Computed values

compound	symmetry	system	expt.	functional	remark	result
GaAl$_{3}$P$_{3}$Sb	R3m, #160	-	-	PET-OMat-S (machine-learned potential)	-	Voigt–Reuss–Hill shear modulus 38.68 GPa; Young's modulus (Voigt–Reuss–Hill average) 97.69 GPa; C$_{11}$ 126.8 GPa; C$_{12}$ 42.76 GPa; C$_{13}$ 36.35 GPa; C$_{33}$ 133.4 GPa
K2AgIrCl6	P-3m1	-	-	HSE06	-	computed band gap 3.5 eV
TiVInC	P6$_{3}$mc, #186	-	-	PET-OMat-S (machine-learned potential)	-	K$_{0}$ 130 GPa
Sc$_{2}$GeSb$_{2}$Te$_{7}$	P$\bar{3}$m1, #164	+2% biaxial strain in the (0001) plane	-	SCAN+rVV10	-	strain-induced change in total energy 5.660 meV/atom; mean in-plane stress σ$_{∥}$ (positive = tensile) 1.514 GPa
ordered Cd$_{0.5}$Hg$_{0.5}$S	R3m, #160	at 4.5 GPa	-	PET-OMat-S (machine-learned potential)	without LO-TO splitting	maximum zone-center phonon frequency (no LO-TO splitting) 311 cm^-1
ScGe$_{2}$SbSe$_{5}$	Cm, #8	-	-	PET-OMat-S (machine-learned potential)	without LO-TO splitting	maximum zone-center phonon frequency (no LO-TO splitting) 230 cm^-1
marcasite-type ruthenium diantimonide	-	-	formation enthalpy = -50.4 kJ/mol, or -0.174 eV per atom (give or take 0.016, by direct synthesis calorimetry)	HSE06	-	ΔH$_{f}$ -0.4 eV atom⁻¹
KMgAgTe$_{2}$	I$\bar{4}$m2, #119	-	-	PBEsol+SOC	doubtful: it includes the strain energy of another functional's geometry	ΔH$_{f}$ -0.7 eV atom⁻¹